DFT results

* ordered Mg0.75Cd0.25S (Cmmm): r2SCAN+rVV10 net magnetization 0.00 μB per atom
* olivine LiCoPO4: r2SCANh formation energy from the elements -2.28 eV per atom
* BaMoSi2O6 (I4/m): r2SCAN+U density 4.24 g/cm³, energy relative to competing phases 48 meV atom⁻¹
* YFe2Co2 (I4/mmm): r2SCAN maximum local moment m_max 2.81 μ_B, magnetisation μ_0M 1.19 T, modulus of the electron spin polarization P(E_F) 30 %, ferromagnetic stabilization energy relative to the lowest competing magnetic order 82 meV per magnetic atom
* Lu7Ru2Te2 (Imm2): PBE volume per atom 25.1 Å3/atom
* Mg2InAsI4 (P3m1): optB86b-vdW net magnetization 0.00 μB per atom
* CdSiTe3 (C2/m): HSE06 calculated lowest direct bandgap 1.36 eV
* CuBS2 (I-42d): HSE06 calculated lowest direct bandgap 2.74 eV; vs experimental value: optical gap = 3.61 eV (at an unstated temperature, by diffuse reflectance, on a powder)
* CoPS (Pmn21): r2SCAN formation energy from the elements -0.61 eV per atom
* SrPdCl4 (I4/mcm): HSE06 calculated bandgap energy 2.50 eV
* Sr3AsBr3 (Pm-3m): PBE formation energy from the elements -1.85 eV per atom
* HfZrTa4Si2 (I-4m2): PBE net magnetization 0.00 μB per atom
* LiFe4PdO8 (C2/m): r2SCAN+U net magnetization 0.07 μB per atom
* CuInSe2 (P41212): HSE06 calculated bandgap energy 0.76 eV; vs experimental value: CuInSe2 (I-42d): band gap = 1.04 eV (298 K)
* MgBe2O3 (Cc): HSE06 calculated bandgap energy 7.17 eV
* Rb5AuBi2 (P63/mmc): r2SCAN+rVV10 volume per atom 44.9 Å3/atom